DFT results

Calculations on a sheet of BiSbSeTe2 (space group R3m) (1 layer) with hybrid DFT (HSE06) (remark: doubtful) yield a VBM depth below vacuum of 5.85 eV.
With DFT (LDA), we obtain for the (001) surface of orthorhombic SiGe (space group Pmma, orthorhombic) (5.5-Å-thick slab passivated with hydrogen) a z$_{max}$ − z$_{min}$ of the non-H nuclei in the slab of 4.005 angstrom and a smallest separation between two non-hydrogen atoms of 2.351 angstrom.
Calculations on monoclinic WMoGe$_{2}$Si$_{2}$ (space group C2/m, monoclinic) with DFT-PBE yield a mean atomic volume of 14.5 Å³/atom.
Measurements on Cu3Sn (Cmcm) find a volume of 14.27 Å³/atom (293 K, diffraction). With PET-OMat-S (machine-learned potential), we obtain for hexagonal Cu$_{3}$Sn (space group P6$_{3}$/mmc, hexagonal) a mean atomic volume of 14.5 Å³/atom.
Calculations on orthorhombic Y$_{2}$FeCo$_{3}$B$_{4}$ (space group C222, orthorhombic) with MACE-MPA-0 (machine-learned potential) yield a VRH shear modulus G of 104.0 GPa, a Hill Young's modulus E$_{H}$ of 252.7 GPa, a max. Γ phonon freq. (computed cell) of 576.4 cm^-1, a ΔE$_{mix}$ vs. I4/mmm YCo$_{2}$B$_{2}$ and I4/mmm YFe$_{2}$B$_{2}$ of -4.788 meV atom⁻¹, a VRH Poisson's ratio of 0.214 and an aggregate compressional wave velocity V$_{P}$ of 6.746 km s⁻¹.
With r²SCANh, we obtain for a $\mathrm{Se_{W}}^{0}$ center in hexagonal WMoSe$_{2}$Te$_{2}$ (space group P-6m2, hexagonal) (simulation box of 24 atoms) (remark: doubtful) a computed largest gap near E$_{F}$ of 0.610 eV.
With DFT-PBE, we obtain for a $\mathrm{O_{i}}^{0}$ center in cubic HfSn$_{3}$C$_{4}$ (space group P-43m, cubic) (simulation box of 32 atoms) a maximum atomic displacement in the host lattice of 0.482 angstrom.
Calculations on tetragonal Sr$_{2}$TiVO$_{6}$ (space group P4/mmm, tetragonal) with revTPSS (remark: doubtful: it includes the strain energy of another functional's geometry) yield an E$_{f}$ of -2.98 eV/atom.
Calculations on the (100) surface of tetragonal TiAl (space group P4/nmm, tetragonal) (thickness t = 5.6 Å) with r²SCAN+rVV10 yield a N(E) within ~0.2 eV of E$_{F}$ of 0.712 states/eV per atom.
With PBE0, we obtain for a $\mathrm{Mo_{Sb}}$ center in rhombohedral NaLiSbNbO$_{6}$ (space group R3, rhombohedral) (1/4 substitution) (remark: doubtful) a computed largest gap near E$_{F}$ of 2.332 eV.
Calculations on triclinic InGaSc$_{2}$Al$_{4}$O$_{12}$ (space group P-1, triclinic) with RPBE (remark: doubtful: it includes the strain energy of another functional's geometry) yield an E$_{f}$ of -2.44 eV/atom.
Calculations on the (11-20) surface of rhombohedral Al$_{2}$CS (space group R-3m, rhombohedral) (thickness t = 6.4 Å) with PBE+D4 (remark: doubtful: it includes the strain energy of another functional's geometry) yield an E$_{surf}$ of 1.87 J/m2.
Calculations on TiRu (space group R-3m) with DFT (r2SCAN) yield a N(E) within ~0.4 eV of E$_{F}$ of 0.223 states/eV per atom.
As measured, Mg0.25Zn0.75O (alloy, wurtzite, P63mc) has a band gap of 3.8 eV (film, 300 K, optical absorption). With DFT-PBE, we obtain for a $\mathrm{v_{Zn}}^{0}$ center in cubic MgZn$_{3}$O$_{4}$ (space group Pm-3m, cubic) (simulation box of 32 atoms) a computed largest gap near E$_{F}$ of 1.188 eV and a computed electronic gap between occupied and empty levels of 0.000 eV.
With DFT-PBEsol, we obtain for rhombohedral ScInN$_{2}$ (space group R-3m, rhombohedral) a computed band gap E$_{g}$ of 0.99 eV.
When undoped Mg2Si (Fm-3m) is measured, the band gap is 0.78 eV (0 K). Calculations on a $\mathrm{Ge_{Si}}$ center in antifluorite Mg$_{2}$Si (1/8 substitution) with hybrid DFT (HSE06) yield a computed largest gap near E$_{F}$ of 0.516 eV and a computed electronic gap between occupied and empty levels of 0.516 eV.
Calculations on rhombohedral ScGaN$_{2}$ (space group R-3m, rhombohedral) with DFT (LDA) (remark: doubtful: it includes the strain energy of another functional's geometry) yield an E$_{f}$ of -1.35 eV/atom.
With DFT (r2SCAN), we obtain for tetragonal AgSbTeSe (space group I-4m2, tetragonal) (remark: doubtful: the cell and its end members may not have kept one structure) a ΔE$_{mix}$ vs. P4/mmm AgSbTe$_{2}$ and P4/mmm AgSbSe$_{2}$ of 18.41 meV atom⁻¹.
With MACE-MPA-0 (machine-learned potential), we obtain for the (100) surface of scrutinyite-type SnO$_{2}$ (thickness t = 4.8 Å) an E$_{surf}$ of 1.43 J/m2.
Calculations on a (010) film of NiSi (roughly 10 angstroms thick) with DFT-PBEsol yield a workfunction of 4.95 eV.
With DFT (r2SCAN), we obtain for trigonal Ti$_{6}$V$_{3}$WSi$_{6}$ (space group P312, trigonal) an E$_{f}$ of -0.76 eV/atom.
Calculations on monoclinic Sn$_{2}$GeSi$_{2}$CN$_{8}$ (space group Pm, monoclinic) with DFT-PBE (remark: doubtful: the cell and its end members may not have kept one structure) yield a ΔE$_{mix}$ vs. Pm Sn$_{2}$GeSi$_{3}$N$_{8}$ and Pm Sn$_{2}$GeC$_{3}$N$_{8}$ of -4.703 meV atom⁻¹.
Calculations on the (001) surface of monoclinic Ag$_{2}$Ni$_{3}$Sn$_{2}$ (space group C2/m, monoclinic) (thickness t = 10.2 Å) with DFT-PBE yield a N(E) within ~0.2 eV of E$_{F}$ of 0.679 states/eV per atom.
Calculations on a sheet of monoclinic As$_{2}$Se$_{3}$ (space group P2$_{1}$/c, monoclinic) (N = 2 layers) with HSEsol yield an electron affinity χ of 3.87 eV.
Calculations on the (11-20) surface of hexagonal FeSe (space group P6$_{3}$/mmc, hexagonal) (thickness t = 3.8 Å) with DFT-PBE yield a computed band gap E$_{g}$ of 0.00 eV.
With DFT-PBE, we obtain for orthorhombic Li$_{4}$SiO$_{4}$ (space group Cmcm, orthorhombic) a mean atomic volume of 9.2 Å³/atom.
With DFT (r2SCAN), we obtain for PtCoO$_{2}$ delafossite a mean atomic volume of 10.3 Å³/atom.
With SevenNet-0 (machine-learned potential), we obtain for a neutral Si vacancy (site 1 of 2) in HfZrSi2O8 (space group I-4m2) (36-atom cell, from the pure elements) a formation energy E$_{f}$ of 14.12 eV.
In experiments on YCo4B (P6/mmm), the ordered moment is 0.6 μB (powder, for Co, neutron diffraction). Calculations on hexagonal YCo$_{4}$B (space group P6/mmm, hexagonal) with DFT (r2SCAN) yield a N(E) within ~0.4 eV of E$_{F}$ of 0.866 states/eV per atom, a DOS spin polarization near E$_{F}$ of -60.46 % and a highest spin moment of any atom of 1.859 μB.
With DFT-PBEsol, we obtain for the (110) surface of CoAgAl2 (space group P4/mmm) (4.0 Å film) a N(E) within ~0.2 eV of E$_{F}$ of 0.693 states/eV per atom, a DOS spin polarization near E$_{F}$ of -11.58 % and a highest spin moment of any atom of 0.519 μB.
With SevenNet-l3i5 (machine-learned potential), we obtain for BaSrNb2O6 (space group Fm-3m) a compression modulus of 169 GPa.
Calculations on Na substituting for Pb (site 2 of 2) in Pb3SnSe4 (space group R-3m) (1 in 12) with DFT-PBE yield an a-axis length of 4.337 angstrom, a lattice parameter c of 42.83 angstrom, an average bond length at the dopant site (6 nearest neighbors) of 3.081 angstrom and a change in average atomic volume of -1.452 %.